Computed values

At the GGA-PBEsol level, α-V2O5 (Pmmn) (-0.5% biaxial strain in the (100) plane) shows a cell parameter a of 3.551 Å, a b-axis lattice constant of 11.47 Å, a length of lattice vector c of 4.313 Å, a mass per unit volume of 3.437 g cm⁻³, a mean distance to the closest neighbouring atom of 1.692 Å and a d_min(O–first shell) of 1.583 Å. In the lab, V2O5 (alpha, orthorhombic layered, Pmmn) shows a = 11.512, b = 4.371, c = 3.564 Å (Pmnm setting, X-ray diffraction, on the paper's own axes). In the lab, unstrained V2O5 (orthorhombic, Pmmn) shows a density of 3.35 g/cm³ (theoretical density).

According to LDA, Ga₂SbI (#187) has a mean density of states in a window of roughly ±0.2 eV centred on E_F of 0.352 states/eV per atom.

At the GGA-PBE level, Co₃NiSi₈ (#139) (-2% isotropic strain within the (001) plane) shows an average volume per atom of 12.8 Å³ per atom.

At the GGA-PBEsol level, Cs2AgInCl6 double perovskite (Fm-3m) (+1% uniaxial strain along [111]) (remark: doubtful) shows a mean electronic dielectric constant ε_∞ of 3.983 and a polarization-averaged long-wavelength refractive index of 1.996.

At the PET-MAD-S 1.6 (machine-learned potential) level, PbWO₄ (#141) (remark: without LO-TO splitting) shows a highest Γ-point phonon frequency of 929 cm-1. As measured, PbWO4 (scheelite, I41/a) has a highest zone-centre phonon of 906 cm⁻¹ (300 K, Raman scattering).

At the LDA level, CdHgS2 (P-6m2) shows an average volume per atom of 26.2 Å³ per atom.

At the r2SCAN0 level, ScInN₂ (#123) ([110] axis strained uniaxially by +1%) shows a computed bandgap of 2.50 eV.

According to LDA, MoNbVSi₆ (#3) (remark: doubtful: it includes the strain energy of another functional's geometry) has an E_form of -0.56 eV atom⁻¹.

At the LAK level, HfMoN₂ (#12) (remark: doubtful: it includes the strain energy of another functional's geometry) shows an E_form of -0.96 eV atom⁻¹.

At the GGA-PBE level, Li2InAl (Fm-3m) (on the lattice of Li2AgAl) (remark: doubtful) shows a mean density of states in a window of roughly ±0.2 eV centred on E_F of 0.277 states/eV per atom and an average band velocity magnitude at E_F of 11.15 10⁵ m/s.

According to GGA-PBE, Ti2GaAl (P4/mmm) (+4.5% uniaxial strain along [110]) has a cell parameter a of 2.869 Å, a length of lattice vector c of 7.913 Å, a mass per unit volume of 4.912 g cm⁻³, a mean distance to the closest neighbouring atom of 2.780 Å, a d_min(Ti–first shell) of 2.768 Å and a first-shell Ti bond distance (max.) of 2.899 Å.

At the PET-OMat-S (machine-learned potential) level, Sn₃C₉Si₄ (#156) shows an average volume per atom of 12.0 Å³ per atom.

According to PET-OMAD-S (machine-learned potential), HfTaNb₂N₄ (#10) (under an applied pressure of 2.5 GPa) has an average volume per atom of 10.6 Å³ per atom.

At the GGA-PBEsol level, CeHf₃Si₄ (#6) ([100] axis strained uniaxially by +1%) (remark: doubtful) shows a mean density of states in a window of roughly ±0.2 eV centred on E_F of 0.670 states/eV per atom.

According to GGA-PBE, Nb₇Ni₆ (#166) (+2% isotropic strain within the (0001) plane) has an average volume per atom of 14.9 Å³ per atom.

At the WC level, MgCdZn₂S₄ (#38) (+1.2% isotropic strain within the (010) plane) shows a harmonic mean of the directional hole effective masses of 0.411 mₑ.

According to PET-OMAD-S (machine-learned potential), TaWMo₆ (#6) (-0.5% isotropic strain within the (001) plane) has an average volume per atom of 15.6 Å³ per atom.

According to PET-OMat-S (machine-learned potential), B₅NP₄ (#8) has a θ_D from the mean sound velocity of 1002 K.

At the GGA-PBE level, BaPbSn2O6 (I-42m) (+3% biaxial strain in the (001) plane) shows a computed bandgap of 0.89 eV.

According to TPSS, Al5P3As2 (R3m) (+2% uniaxial strain along [0001], other dimensions held) has a computed bandgap of 1.34 eV.

At the GGA-PBEsol level, Cd₃Hg₃SeTe₅ (#8) ([100] axis strained uniaxially by +2%) shows a computed bandgap of 0.00 eV.

According to B3LYP, anatase TiO₂ (#141) (+2% isotropic strain within the (001) plane) has a computed lowest direct bandgap of 4.139 eV. Experimentally, unstrained TiO2 (anatase, I41/amd) has a smallest direct gap of 3.5 eV.

According to GGA-PBEsol, Be₁₂Ta (#139) (+1.5% isotropic strain within the (100) plane) (remark: doubtful) has a strain-induced change in total energy of 4.279 meV/atom.

At the r2SCAN+D3(BJ) level, CuInI4 (P2/m) (at 1.5 GPa) shows a cell parameter a of 6.542 Å, a b-axis lattice constant of 4.084 Å, a length of lattice vector c of 7.012 Å, a mass per unit volume of 6.082 g cm⁻³, a mean distance to the closest neighbouring atom of 2.840 Å and an average nearest-neighbor distance at the 6-coordinate In site of 2.913 Å.

At the GGA-PBE level, C15 CeMg₂ shows a mean density of states in a window of roughly ±0.2 eV centred on E_F of 2.988 states/eV per atom, a spin polarisation in the vicinity of the Fermi level of 68.85 % and a maximum local spin moment of 0.795 μ_B.

At the B3LYP level, inverse perovskite Ba₃PbO shows a computed bandgap of 0.48 eV.

At the GGA-PBEsol level, Cu₂InGaO₄ (#10) (in the Cu₂InAlO₄ lattice) (remark: doubtful) shows a mean electronic dielectric constant ε_∞ of 5.721 and a polarization-averaged long-wavelength refractive index of 2.392.

According to AM05, GaP (#187) (remark: doubtful: it includes the strain energy of another functional's geometry) has an E_form of 0.07 eV atom⁻¹. In the lab, GaP (sphalerite, F-43m) shows a formation enthalpy of -24.8 kcal/mol (298 K, from cell with red phosphorus, emf).

According to GGA-PBEsol, NbWTi₂O₈ (#10) (+2% isotropic strain within the (010) plane) has a first-shell O bond distance (max.) of 2.047 Å and a strain perpendicular to the (010) plane of -1.499 %.

According to rVV10, GeS₂ (#72) has a computed lowest direct bandgap of 1.681 eV.

According to optB88-vdW, LaRhGe₃ (#107) (-1.5% isotropic strain within the (110) plane) has a mean density of states in a window of roughly ±0.2 eV centred on E_F of 0.340 states/eV per atom, a strain-induced change in total energy of 4.628 meV/atom and a mean in-plane normal stress in the tension-positive convention of -2.392 GPa.

At the PET-OMat-S (machine-learned potential) level, Co3Mn2S2 (R-3m) (-1.5% biaxial strain in the (0001) plane) shows a strain-induced change in total energy of 3.240 meV/atom and a mean in-plane normal stress in the tension-positive convention of -2.570 GPa.